Calculated properties

Within r2SCAN, fully quasi-harmonic, SrS2 in P4/mbm is found to have a mean linear thermal expansion at 300 K in the full quasi-harmonic approximation by r2SCAN of 16.4 10⁻⁶/K.
Within r²SCAN, FeBe₃ in P6₃/mmc, no. 194 is found to have a formation energy of -0.10 eV per atom.
Within r²SCAN, Na₂AgAsI₆ in R-3, no. 148 is found to have a density of 4.69 g/cm³, an energy above competing phases of 41 meV/atom and a cohesive energy of 2.24 eV/atom.
Within r²SCAN, Ir₂TaAl in I4/mmm, no. 139 is found to have a resistivity at 300 K of a square wire 8 nm wide in r2SCAN of 21.4 μΩ cm.
In experiments on CaHCl (P4/nmm), the formation enthalpy is -504.2 kJ/mol (at 298 K). calcium hydride chloride in P-6m2, no. 187 was studied in r²SCAN, where its formation energy equals -1.67 eV per atom.
MgAu2 in Cmcm was studied in r²SCAN, where its net magnetic moment equals 0.00 μB per atom.
Within r²SCAN, ZrHS in P-6m2, no. 187 is found to have a volume of 12.8 Å³ per atom.
Si₆B₂As₄O₂₁ in P3, no. 143 was studied in r²SCAN, where its net magnetic moment equals 0.00 μB per atom.
Within r2SCAN+rVV10, for the best-conducting or the mean polarisation, Mg4Rh2ZnSn in P4/mmm is found to have an energy of the lowest plasmon for the best-conducting or the mean polarisation of 15.68 eV.
Within r²SCAN, MgIrB in P6₂22, no. 180 is found to have a density of 9.73 g/cm³, an energy above competing phases of 141 meV/atom, a cohesive energy of 5.37 eV/atom and a states at Fermi level of 0.16 per eV per atom.
SrIn₂ in P6₃/mmc, no. 194 was studied in r²SCAN, where its formation energy equals -0.62 eV per atom.
BiSb(AsO₄)₂ in Pm, no. 6 was studied in r²SCAN, where its density equals 5.63 g/cm³, its energy above competing phases equals 21 meV/atom and its cohesive energy equals 4.16 eV/atom.
Within r²SCAN, CsK₂Cu₃P₂ in R-3m, no. 166 is found to have a formation energy of -0.42 eV per atom.
LiI3 in P-62m (no spin) was studied in r2SCAN+D4, where its density equals 4.14 g/cm³ and its states at Fermi level equals 0.033 per eV per atom.
LiTaO₂ in P6₃/mmc, no. 194 was studied in HSE, where its calculated band gap equals 2.71 eV.
MgCdSn2O6 in R3 was studied in r²SCAN, where its mean electron effective mass equals 0.27 electron masses.
Nb2Ga7C in R-3m was studied in GGA-PBEsol, where its net magnetic moment equals 0.00 μB per atom.
Within r2SCAN+rVV10, PbAl₃Te₄ in R-3m, no. 166 is found to have a volume of 33.0 Å³ per atom.
Within r²SCAN, YZn₂Al₆P₈ in P3m1, no. 156 is found to have a density of 3.08 g/cm³, an energy above competing phases of 60 meV/atom, a cohesive energy of 4.01 eV/atom and a states at Fermi level of 0.07 per eV per atom.
Re₂Cu₈Al₅ in I4/mmm, no. 139 was studied in r2SCAN+rVV10, where its volume equals 12.6 Å³ per atom.
Sc5Ga3O12 in Ia-3d was studied in r²SCAN, where its density equals 4.63 g/cm³, its energy above competing phases equals 86 meV/atom and its cohesive energy equals 6.25 eV/atom.
Within r²SCAN, Ba2HgO3 in Immm is found to have an electronic permittivity of 5.38.
BaCaAc₂Te₄ in R-3m, no. 166 was studied in r2SCAN+rVV10, for the best-conducting or the mean polarisation, where its energy of the lowest plasmon for the best-conducting or the mean polarisation equals 1.61 eV.
CaNi2P2 in I4/mmm was studied in r²SCAN, where its density equals 5.17 g/cm³, its energy above competing phases equals -43 meV/atom, its cohesive energy equals 4.56 eV/atom and its states at Fermi level equals 0.41 per eV per atom.